Simulation summary

## NaPt2S3 (#164)
r²SCAN with the gap of HSE06, with independent particles results
film k at 193 nm: 1.15
index of refraction of the film at 193 nm: 2.28

## Zn2SnAs2I2 (P-4m2)
r²SCAN+rVV10 results
modulus of rigidity (G): 16 GPa
E-modulus: 41 GPa

## SrMg3Cd2 (#191)
r2SCAN results
ωp,mid/ωp,max (principal values): 0.91
planar-surface αs: 26 %
T_vis (daylight, 10 nm thick film): 29 %
plasmonic quality factor −ε1/ε2 at 350 nm: 1.34
power reflection coefficient at 350 nm: 68 %
reflectance difference between polarizations at 350 nm: 1 points

## LaY3O6 (Ia-3)
r²SCAN with the gap of HSE06, with independent particles results
largest principal refractive index in the long-wavelength limit: 1.91
single-oscillator energy E0: 10.1 eV

## TlIn2Bi (#123)
r2SCAN results
mean atomic volume: 29.3 Å^3/atom

## monoclinic ZrO2
G0W0@r²SCAN results
theoretical Eg (G0W0, target gap for shifting the spectrum): 5.57 eV
bandgap calculated with G0W0: 5.57 eV
observed: band gap = 5.5 eV

## Ho2HfO2N2 (#55), (1 1 1) surface plane
r2SCAN results
γ_surf: 1.32 J/m^2

## GeB2O5 (#5)
HSE06 results
theoretical energy gap: 6.35 eV

## PdVO2 (#166)
r2SCAN results
formation energy from the elements: -1.81 eV atom⁻¹

## ZnGa2GeN4 (#121)
r²SCAN+rVV10 results
modulus of rigidity (G): 107 GPa
E-modulus: 273 GPa

## ScRhO3 (#161), temperature: 300, grain: 2
r2SCAN results
κL along the highest-κ direction at room temperature (r2SCAN, BTE): 29.59 W/m·K
isotropic average of the lattice thermal conductivity tensor at room temperature without isotopic disorder (phonon Boltzmann equation, r2SCAN meta-GGA): 25.15 W/m·K
relative weight of four-phonon processes in the scattering of heat-conducting phonons at room temperature (r2SCAN Boltzmann transport): 2.6 %
MFP below which phonons contribute 50% of κ_lat at room temperature (r²SCAN, BTE): 65.4 nm
r2SCAN-BTE κl ∥ a at room temperature: 22.92 W/m·K
r2SCAN lattice thermal conductivity κL in the b direction at room temperature from the phonon Boltzmann equation: 22.92 W/m·K

## Ta9Nb4O10 (#123)
r2SCAN results
formation energy from the elements: -1.87 eV atom⁻¹

## AlRuSbS2 (#29)
HSE06 results
theoretical lowest direct bandgap: 1.89 eV

## Sc3AgN (Pm-3m), (110) surface
r2SCAN results
γ_surf: 1.63 J/m^2

## CsIn(TeO3)BrCl (P-1)
HSE06 results
theoretical energy gap: 4.41 eV

## Zn3Ta2N3 (#166)
r2SCAN results
ωp,mid/ωp,max (principal values): 1
planar-surface αs: 42 %
T_vis (daylight, 200 nm thick film): 0.00 %
plasmonic quality factor −ε1/ε2 at 555 nm: 0.00
power reflection coefficient at 555 nm: 43 %
reflectance difference between polarizations at 555 nm: 19 points

## Li2CuSb (#216), temperature: 300
Boltzmann equation in PET-MAD, on a structure that the potential relaxed and DFT didn't results
orientationally averaged κph at room temperature from the BTE with MLIP force constants: 4.55 W/m·K
largest principal value of the lattice thermal conductivity tensor at room temperature (machine learning interatomic potential, phonon BTE): 4.55 W/m·K
lattice contribution to the thermal conductivity at room temperature, minimized over direction (Boltzmann equation, ML interatomic potential): 4.55 W/m·K
max-to-min anisotropy ratio of the phonon thermal conductivity at room temperature from BTE calculations with a machine-learned force field: 1.00
Tr(κL)/3 of the isotope-pure crystal at room temperature from the phonon Boltzmann equation with an ML interatomic potential: 4.62 W/m·K
MLIP-predicted mean relative line width of the phonon modes at room temperature from the Peierls-Boltzmann equation: 2.99 %

## LiCr(TeO3)2 (#143)
r²SCAN+U results
lowest optical phonon frequency ω_opt(Γ): 78 cm^-1

## MnTcN (#186)
HSE06 results
theoretical energy gap: 0.31 eV

## LiYVWO6 (#86)
r²SCAN+U results
formation energy from the elements: -2.73 eV atom⁻¹

## Ca2SeS (R-3m)
r2SCAN results
net magnetic moment μ: 0.00 μB per atom

## Li3Cu3Ag (P-6m2)
r2SCAN results
modulus of rigidity (G): 28 GPa
E-modulus: 73 GPa

## MnO (#119)
HSE06 results
theoretical energy gap: 1.75 eV
observed: MnO (Fm-3m): band gap = 3.7 eV

## HfTiTa2Al3 (#187)
r²SCAN, Reuss's bound at 300 K results
bulk modulus in the Reuss approximation at room temperature from the r2SCAN meta-GGA: 145.6 GPa